C18H18N2O8 (space group P-1, no. 2)
functional: r2SCAN+rVV10
volume: 9 Å³/atom
experimental value: volume = 9.83 Å³/atom (294 K, diffraction)

TlTaO3 (space group P-31c, no. 163)
functional: r2SCAN+rVV10
distance to the next valence band: 0.22 eV